First-principles data

Within r2SCAN+D3(BJ), CsAuCaTe2 [Cmme, #67] (remark: doubtful: it includes the strain energy of another functional's geometry) is found to have a formation energy per atom of -1.15 eV/atom.
Within PET-OMat-S+D3(BJ) (machine-learned potential), K2ThI6 [P-31m, #162] is found to have an elastic stiffness coefficient c44 of 2.71 GPa and a Hill-averaged Poisson ratio of 0.316.
Within DFT (PBEsol), ordered ZnSe0.25Te0.75 [R-3m, #166] is found to have a formation energy per atom of -0.21 eV/atom.
Within DFT (PBEsol), antifluorite Rb2Se [Fm-3m] is found to have a cell volume per atom of 42.0 Å^3/atom. Measurements on it find a volume of 42.97 Å³/atom (diffraction).
RbKO2 [C2/c] (+2.25% uniaxial strain along [001], other dimensions held) was studied in B1WC, where its calculated bandgap energy equals 3.54 eV.
Within DFT (PBEsol), YBi2O4Br [P4/mmm, #123] is found to have a min. optical phonon freq. at Γ (imag. as negative) of 57.69 1/cm, an orientation-averaged phonon thermal conductivity at 300 K of 7.400 W/m·K, a basal-plane (⊥ c) lattice thermal conductivity at T = 300 K of 10.35 W/m·K and an isotopically pure lattice thermal conductivity κ_pure at 300 K, averaged over x, y and z of 7.431 W/m·K.
Mg2Hg3Zn3S8 [P3m1] was studied in r2SCAN meta-GGA, where its direction-averaged hole mass mh (harmonic mean) equals 0.478 m₀.
Within CAM-B3LYP, Hg3MgSe4 [R3m] is found to have a calculated bandgap energy of 2.81 eV.
Sc2C [Pnnm, #58] was studied in DFT (PBEsol) (remark: doubtful), where its electron-phonon coupling constant λ equals 0.518 and its average distance an electron travels between collisions at 300 K equals 1.957 nm.
PbB2ZrSO5 [P1, #1] was studied in DFT (PBEsol), where its direction-averaged hole mass mh (harmonic mean) equals 1.228 m₀, its VRH shear modulus G equals 30.35 GPa, its aggregate Young's modulus Y (VRH) equals 78.83 GPa, its maximum phonon frequency at Γ (simulation cell) equals 1291 1/cm, its formation energy referenced to the R-3 phases of PbB2ZrO6 and PbB2ZrS6 equals -0.967 meV/atom and its Hill-averaged Poisson ratio equals 0.299.
Within vdW-DF3-opt1, CaMg2PAs [P3m1, #156] is found to have a compression modulus of 57 GPa.
Within GW (G0W0@PBEsol), AlHF2 [C2/c] is found to have a calculated bandgap energy of 9.56 eV.
Within HSE06+D3(BJ), WHfS4 [P-6m2, #187] is found to have a calculated bandgap energy of 0.00 eV.
Fe2CoIr6 [P-31m, #162] was studied in HISS, where its calculated bandgap energy equals 0.00 eV.
Within HSE06 hybrid DFT, La2TiNbGe2 [P-4m2, #115] (+1% biaxial strain in the (001) plane) is found to have a min. optical phonon freq. at Γ (imag. as negative) of 81.19 1/cm.
Within r2SCAN meta-GGA, TaPt [P4/nmm, #129] is found to have a cell volume per atom of 16.7 Å^3/atom.
ordered PbCdS0.5Se1.5 [Pm, #6] (+1.2% shear strain between [001] and [010]) was studied in r2SCAN meta-GGA, where its ΔE vs. the undeformed cell equals 0.252 meV/atom and its shear stress equals 0.265 GPa.
ZrPd2Sn [Fm-3m, #225] was studied in PET-MAD-S 1.6 (machine-learned potential), where its min. optical phonon freq. at Γ (imag. as negative) equals 43.60 1/cm.
RuGa2 [Fddd, #70] (at 3 GPa) was studied in DFT (PBEsol), where its min. optical phonon freq. at Γ (imag. as negative) equals 81.17 1/cm.
Ti4TaCo3 [P4/mmm, #123] (+0.8% uniaxial strain along [110]) was studied in PET-OMat-S (machine-learned potential), where its cell volume per atom equals 14.3 Å^3/atom.
Within DFT (PBEsol), MnFeAgAl3 [I4/mmm, #139] is found to have a cell volume per atom of 13.3 Å^3/atom.
ordered Ge1.5Sn0.5O3 [R-3, #148] was studied in r2SCAN meta-GGA (remark: doubtful), where its elastic stiffness coefficient c13 equals 50.36 GPa, its elastic stiffness coefficient c33 equals 237.9 GPa, its elastic stiffness coefficient c44 equals 68.63 GPa, its Hill-averaged Poisson ratio equals 0.238, its longitudinal sound speed in the polycrystalline material equals 6.482 km/s and its S-wave velocity of the polycrystalline material equals 3.802 km/s.
PdP2S6 [Pmna, #53] was studied in r2SCANh, where its calculated bandgap energy equals 2.03 eV.
NiAlSb [F-43m, #216] was studied in r2SCAN meta-GGA, where its electronic DOS in a window of about ±0.2 eV centered on the Fermi energy equals 0.256 states/eV per atom and its average Fermi velocity equals 6.845 10⁵ m/s.